Simulation summary

Formula; Space group; System; Method; Remark; Volume [Å³/atom]; lab value
CaGe2S3; I4/mmm, tetragonal; -; GGA-PBEsol; -; 20.4; -
PdAuGa2; P4/mmm; -; mBEEF; -; 15.3; -
CdMnTe2; Cm, monoclinic; (001) in-plane biaxial strain of +1%; GGA-PBEsol; -; 32.0; -
CrPd3Au; C2/c; spins alternating (001) planes; GGA-PBEsol; -; 14.8; -
MnSnGe; I4mm, tetragonal; parallel spin alignment; DFT-LDA; doubtful; 15.8; -
C18H10S2; P21/c; -; r2SCAN+D4; -; 10.4; volume = 10.55 Å³/atom (120 K, diffraction)
La4O3; I4/mmm, tetragonal; (001) in-plane biaxial strain of -1%; r²SCAN; -; 19.6; -
Ti2RuNiBi2; I-42d, tetragonal; (001) in-plane biaxial strain of -0.8%; HSE; -; 18.8; -